N₂S₃O (space group Cc) | DD-r2SCANH | theoretical band gap 4.15 eV
MgRh2Ge2O8 (space group Imm2) | r2SCAN+U | density 5.69 g/cm3 | E_compound − E_competing phases 42 meV atom⁻¹
Ca₃Ga₂O₆ (space group I4/mmm) | HSE | theoretical smallest valence-to-conduction band separation at the same k-point 4.22 eV
Bi₆SnO₁₂ (space group R3̄), (112̄0)-oriented surface | r²SCAN (remark: perhaps lowered by a distortion) | surface energy σ 0.24 J m-2
As16S17 (space group P1) | r2SCAN+rVV10 | V/N 25.9 Å3/atom
IrGeAs (space group P2₁/c) | r²SCAN | ΔH_f -0.41 eV per atom
RbIO₃ (space group R3m) | HSE06+D3 | theoretical band gap 3.94 eV [observed: optical gap 4.0 eV (at an unstated temperature)]
K₂GeSe₃ (space group P1̄) | r²SCAN | density 3.36 g/cm3 | E_compound − E_competing phases -14 meV atom⁻¹ | cohesive energy (E_coh) 3.21 eV per atom [observed: density 3.48 g/cm³ (triclinic, directly measured density)]
Cu₂CdSnTeSe₃ (space group Cm) | r²SCAN (remark: without scattering by electrons) | a-axis lattice thermal conductivity at 300 K (r2SCAN, phonon BTE) 4.39 W m-1 K-1 | phonon thermal conductivity along b at 300 K from r²SCAN Boltzmann transport calculations 4.34 W m-1 K-1 | c-axis phonon thermal conductivity κ_ph at T = 300 K (Boltzmann transport equation, r²SCAN meta-GGA) 4.04 W m-1 K-1 | direction-averaged phonon thermal conductivity of the isotopically pure crystal at 300 K from the Boltzmann transport equation with r2SCAN 4.23 W m-1 K-1 | phonon thermal conductivity κ_ph in the direction where it is highest, from the Boltzmann equation with r2SCAN at 300 K 4.39 W m-1 K-1
TlBiF₄ (space group P2₁/m) | PBE0 (remark: without LO-TO splitting) | ω_max(Γ) 399 1/cm
ScNi₅ (space group F4̄3m) | r²SCAN | modulus of rigidity (G) 87 GPa | Young's modulus 224 GPa
ScInTe₂ (space group R3̄m), (101̄4)-oriented surface | r2SCAN+rVV10 | surface energy σ 0.41 J m-2
LiSc4Ge4 (space group Pnma), (121) surface | r²SCAN | electron work function 2.84 eV
K₄Pd(PO₄)₂ (space group P1̄) | HSE | theoretical band gap 4.05 eV
SrBi₂Te₄ (space group R3̄m) | strained cells' levels (r2SCAN, without spin-orbit coupling) | deformation potential Ξ of the conduction band 3.4 eV
SmPd₂Ge (space group Pnma), (110)-oriented surface | r²SCAN | electron work function 3.93 eV
NaCuSn₂ (space group Cmcm) | the Boltzmann equation for a metal (r2SCAN, scaled by Ziman's formula, with PBEsol's spin-orbit correction) | phonon contribution to the electrical resistivity at 77 K (Ziman formula) 5.22 μΩ·cm
AuPb₃ (space group I4̄2m) | r²SCAN | Allen-Dynes logarithmic average frequency ω_ln calculated with the r2SCAN functional 4.4 meV | defect-free London length λ_L with the r2SCAN functional 78 nm | coherence length ξ of the defect-free superconductor calculated with the r2SCAN functional 62 nm | relative spread of the superconducting gap Δ_k across the Fermi surface in r2SCAN 20 % | λ⟨ω²⟩ (r2SCAN) 40 meV²
wolframite InTaO₄ (space group P2/c) | r2SCAN+rVV10 | bulk modulus B_0 193 GPa [observed: bulk modulus 179 GPa (powder, X-ray diffraction under pressure)]
CuGa2AsS2 (space group I-4m2) | r²SCAN | density 4.74 g/cm3 | E_compound − E_competing phases 39 meV atom⁻¹ | cohesive energy (E_coh) 3.63 eV per atom
Mg₅Pd₂In₄ (space group P2₁/c) | r²SCAN | a* minus b* in the CIE L*a*b* colour space -2.2
AgCuAl2Se4 (space group I-42m) | r²SCAN | modulus of rigidity (G) 23 GPa | Young's modulus 63 GPa
ScTi₃N₄ (space group R3̄m) | GGA-PBEsol | modulus of rigidity (G) 197 GPa | Young's modulus 477 GPa
MnCo (space group Pm3̄m) | r2SCAN+DMFT at 600 K with a fixed double counting, paramagnetic, with an assumed rate for phonons | Seebeck coefficient S of the paramagnetic phase at T = 600 K from DMFT 19 μV K⁻¹